| Compound | Space group | Case | Method | Remark | ω_max(Γ) [cm^-1] | experimental value |
|---|---|---|---|---|---|---|
| cubic ZrCaF6 | - | under biaxial strain of +2.4% in the (001) plane | r2SCAN meta-GGA | without LO-TO splitting | 604 | unstrained ZrCaF6 (Fm-3m): highest zone-centre phonon = 637 cm⁻¹ (powder, 295 K, micro-Raman) |
| Sc2RuPt | P4/mmm | +3% biaxial strain in the (100) plane | PET-OMAD-S (machine-learned potential) | without LO-TO splitting | 310 | - |
| AlCo2Cr | Fm-3m, No. 225 | under biaxial strain of -1% in the (001) plane | PET-OMat-S (machine-learned potential) | without LO-TO splitting | 353 | - |
| Ru5TaSi4 | P4/mmm, No. 123 | under biaxial strain of +0.75% in the (110) plane | SevenNet-0 (machine-learned potential) | without LO-TO splitting | 349 | - |